First-principles data

Task: estimate the AM05 result for rock-salt BN.
Answer: energy relative to the wurtzite structure 1652 meV/atom

Q: What does MACE-MPA-0 (machine-learned potential) give for NiAuSn8 in C222 (+2% biaxial strain in the (001) plane)?
A: The volume is 25 Å³ per atom.

Q: What does r2SCAN meta-GGA give for Mg2CdGe3O6 in Cm?
A: The mean distance from the Ge site to its 4 nearest neighbours is 2.153 Å.

Task: estimate the PBE+D3(BJ) result for WTiO4 in P-6m2 (remark: doubtful).
Answer: density of states within about 0.2 eV of the Fermi level 0.155 states/eV per atom

Task: estimate the r2SCAN meta-GGA result for Sc4IrCuZn2 in R-3m.
Answer: density of states within about 0.2 eV of the Fermi level 0.484 states/eV per atom

Task: estimate the rev-vdW-DF2 result for Ge2VSbTe5 in P3m1 (+1.6% biaxial strain parallel to (0001), zero out-of-plane strain).
Answer: calculated band gap 0.0 eV

Task: estimate the DFT (PBEsol) result for copper iron hydride (Cu2FeH6) in Fm-3m.
Answer: density of states within about 0.2 eV of the Fermi level 0.501 states/eV per atom, spin polarisation near the Fermi level -59.49 % and largest spin moment on one atom 0.903 μB

Task: estimate the HSE06@PBE result for Tl6AsSbO6 in Cm (at 2 GPa).
Answer: calculated smallest direct gap 1.946 eV

Q: What does revTPSS give for Hg2SSe in P3m1 (remark: doubtful: it includes the strain energy of another functional's geometry)?
A: The energy of formation is -0.1 eV per atom.

Task: estimate the GFN1-xTB (tight binding) result for tungsten hafnium sulfide (W3HfS8) in P-6m2.
Answer: volume 18 Å³ per atom

Q: What does DFT (PBEsol) give for intermetallic Pt3Cu in P-6m2?
A: The density is 18.84 g/cm³, the mean distance to the nearest neighbour is 2.652 Å, the lattice constant a is 2.706 Å, the lattice constant c is 9.017 Å and the mean distance from the Pt site to its 12 nearest neighbours is 2.743 Å.

Q: What does rev-vdW-DF2 give for Ag2PbPI in P3m1?
A: The volume is 27 Å³ per atom.

Task: estimate the LAK result for Li2GeTeO6 in R3 (biaxially strained by +2% in the (0001) plane).
Answer: hole mass (harmonic mean over directions) 2.462 m_e, energy relative to the unstrained cell 6.737 meV/atom and mean in-plane stress, positive in tension 5.820 GPa

Q: What does SCAN give for Ta in Im-3m?
A: The volume is 18 Å³ per atom.
Experimentally, it has a volume of 18.06 Å³/atom (diffraction).

Task: estimate the DFT (PBEsol) result for TiTa3Co8 in P3m1 (+0.75% uniaxial strain along [0001]).
Answer: volume 12 Å³ per atom

Task: estimate the GFN1-xTB (tight binding) result for InAlPAs in P3m1 (-2.4% biaxial strain parallel to (0001), zero out-of-plane strain).
Answer: lowest optical phonon at the zone centre (negative if imaginary) -32.44 cm⁻¹

Task: estimate the DFT (PBE) result for scandium indium nitride (Sc2InN3) in P-3m1.
Answer: volume 12 Å³ per atom

Q: What does HSE06@PBE give for magnesium cadmium zinc oxide (MgCdZn2O4) in Pm?
A: The calculated smallest direct gap is 2.397 eV.

Task: estimate the HSE06 hybrid DFT result for GeSi2O6 in C2 (biaxially strained by +1.2% in the (001) plane).
Answer: calculated band gap 6.7 eV

Q: What does revTPSS give for PbCdTe2 in P-6m2 (at 4.5 GPa)?
A: The density of states within about 0.2 eV of the Fermi level is 0.452 states/eV per atom.

Task: estimate the DFT-LDA result for a sheet of Sb2Te3 (-1% biaxial strain in its plane).
Answer: mean distance to the nearest neighbour 2.989 Å, height between the outermost atoms 7.395 Å, shortest distance from Te to its first shell of neighbours 2.957 Å and longest distance from Te to its first shell of neighbours 3.116 Å

Q: What does PET-MAD-S 1.6 (machine-learned potential) give for hafnium zirconium niobium oxide (HfZrNb2O8) in P-4m2 (biaxially strained by -1% in the (001) plane)?
A: The volume is 11 Å³ per atom.

Task: estimate the DFT (PBE) result for Ti3Si3S2O2 in C2.
Answer: energy of formation -1.0 eV per atom

Q: What does DFT (PBEsol) give for half-Heusler NiMnSb?
A: The lattice constant a is 5.820 Å, the density is 7.930 g/cm³ and the mean distance to the nearest neighbour is 2.520 Å.
Experimentally, NiMnSb (F-43m) has a = 5.909 Å (C1_b half-Heusler, 298 K) and a density of 7530 kg/m³ (C1_b half-Heusler).

Task: estimate the DFT (PBE) result for intermetallic Mn2Fe2Hg9 in I-43m.
Answer: energy of formation 0.3 eV per atom

Q: What does r2SCANh give for In4SbAs3 in P-43m (remark: doubtful: the run may have ended in a false, metastable or unconverged electronic or spin state)?
A: The calculated band gap is 0.2 eV.

Q: What does DFT (PBE) give for IrCoAl2 in P21?
A: The calculated band gap is 0.0 eV.

Q: What does DFT (PBEsol) give for Sc3BSn in Pm-3m (under uniaxial strain of +2% in the [111] direction, other dimensions fixed)?
A: The lowest optical phonon at the zone centre (negative if imaginary) is 116.1 cm⁻¹.

Task: estimate the DFT (PBE) result for Si2P2O in Cmc21 (biaxially strained by -1% in the (001) plane).
Answer: mean electron mass 0.46 electron masses

Q: What does DFT (PBE) give for GeBi2Te4 in I-4m2?
A: The density is 6.977 g/cm³, the mean distance to the nearest neighbour is 3.057 Å, the lattice constant a is 6.232 Å, the lattice constant c is 12.27 Å and the mean distance from the Bi site to its 6 nearest neighbours is 3.128 Å.
As measured, GeBi2Te4 (hexagonal, R-3m) has a density of 7.54 g/cm³.

Q: What does DFT (PBE) give for yttrium gallium aluminum nitride (YGa3Al2N6) in P3m1?
A: The mean electron mass is 0.21 electron masses.

Task: estimate the DFT-LDA result for MnI2 in P-3m1 (at 6 GPa) (remark: not the ground state).
Answer: largest spin moment on one atom 4.309 μB
As measured, MnI2 (hexagonal, P-3m1) at ambient pressure has an ordered moment of 4.6 μB (for Mn, neutron diffraction).